First-principles data

Q: What does r2SCAN+U give for the zirconium vanadium oxide ZrVO₃ (space group Pna2₁)?
A: The magnetic moment per atom is 0.00 μ_B/atom.

Q: What does r²SCAN give for a (001) slab of lithium iron cobalt arsenide Li₆Fe₅CoAs₆ (space group C222)?
A: The E_surf is 0.37 J/m².

Q: What does r²SCAN give for the barium gold gallium sulfide BaAu₃GaS₄ (space group C2/m)?
A: The magnetic moment per atom is 0.00 μ_B/atom.

Task: estimate the r2SCAN+U result for Mn2FeRe2F15 (space group R3c).
Answer: E_form -2.59 eV/atom

Task: estimate the r²SCAN result for the yttrium molybdenum nitride YMo₂N₅ (space group Cmce).
Answer: crystal density 6.74 g/cm3, E_hull (compound itself excluded from the hull) -64 meV per atom and E_coh per atom 5.84 eV/atom

Q: What does AFQMC on cohesion (with the RPA's size correction) give for beryllium oxide (space group F4̄3m)?
A: The AFQMC cohesive energy is 6.15 eV/atom and the relative correlation contribution to the cohesive energy is 24 %.
Measurements on BeO (P63mc) find a cohesive energy of 1170 kJ/mol (enthalpy of atomization).

Task: estimate the HSE06 result for the mercury beryllium sulfide HgBeS₂ (space group I4̄2d).
Answer: computed lowest direct bandgap 2.53 eV, crystal density 5.94 g/cm3 and E_hull (compound itself excluded from the hull) 39 meV per atom

Q: What does r2SCAN+rVV10 give for AgMn2AlTe4 (space group I-42m)?
A: The modulus of rigidity is 14 GPa and the elastic modulus is 38 GPa.

Task: estimate the r²SCAN result for Ba6Ni3O10 (space group Immm).
Answer: oxygen p-band centre (occupied states only) -2.24 eV

Task: estimate the r²SCAN result for intermetallic ThNi₂Al₃ (space group P6/mmm).
Answer: modulus of rigidity 84 GPa and elastic modulus 207 GPa

Task: estimate the G0W0 with the Bethe-Salpeter equation (from r2SCAN) result for Zn₄B₆O₁₃ (space group I4̄3m) (remark: estimated for the indirect exciton, with the direct one at 6.00 eV).
Answer: computed optical bandgap at the G0W0/BSE level 5.81 eV
In the lab, it shows a band gap of 5.8 eV.

Q: What does r2SCAN+U give for YFeSc2O6 (space group P-1)?
A: The E_form is -3.37 eV/atom.

Q: What does r²SCAN give for the zirconium ruthenium oxide ZrRu₂O₅ (space group Pmn2₁)?
A: The V/N is 11.6 Å³/atom.

Task: estimate the r2SCAN+rVV10 result for Be4SnS4 (space group Imm2).
Answer: E_form -0.97 eV/atom

Task: estimate the r2SCAN+rVV10 result for palladium monocarbide (space group P3).
Answer: E_form 0.07 eV/atom

Task: estimate the the learned potential PET-OMATPES, at its own relaxed structure and not DFT's result for CoSe2 (space group P-3m1).
Answer: MLIP-relaxed volume 18.05 Å³/atom, MLIP formation energy (MLIP-relaxed structures) -0.307 eV/atom and MLIP energy above competing phases (MLIP-relaxed structures) 30 meV per atom
Experimentally, CoSe2 (Pa-3) has a volume of 16.76 Å³/atom (diffraction) and a formation enthalpy of -105.5 kJ/mol (298.15 K, selected mean of calorimetric and electrochemical cell values).

Task: estimate the r2SCAN+U result for TiGeO₂ (space group P2/m).
Answer: E_form -2.31 eV/atom

Task: estimate the r2SCAN+rVV10 result for indium sulfide (space group P3m1) (no spin).
Answer: crystal density 4.51 g/cm3 and E_coh per atom 3.65 eV/atom
In the lab, In2S3 (I41/amd) shows a density of 4.63 g/cm³ and a cohesive energy of 3.45 eV per atom (heats of formation).

Task: estimate the r²SCAN result for a (201) slab of intermetallic Co₄NiIr₅ (space group P2/c).
Answer: E_surf 2.56 J/m²

Task: estimate the DD-r2SCANH result for CaB2O4 (space group Pbcn).
Answer: computed band gap 9.25 eV

Q: What does r²SCAN give for the barium titanium arsenide BaTiAs₂ (space group R3̄m)?
A: The E_form is -1.07 eV/atom.

Task: estimate the r²SCAN result for V₄MnNiIrSn (space group P3̄m1).
Answer: crystal density 9.24 g/cm3, E_hull (compound itself excluded from the hull) 53 meV per atom, E_coh per atom 4.96 eV/atom and density of states at the Fermi level 0.39 per eV per atom

Task: estimate the r²SCAN result for the magnesium tantalum oxide Mg₃TaO₅ (space group I4̄m2).
Answer: magnetic moment per atom 0.00 μ_B/atom

Task: estimate the r²SCAN result for Cr₆Ga₃CN₂ (space group Cmcm).
Answer: modulus of rigidity 107 GPa and elastic modulus 258 GPa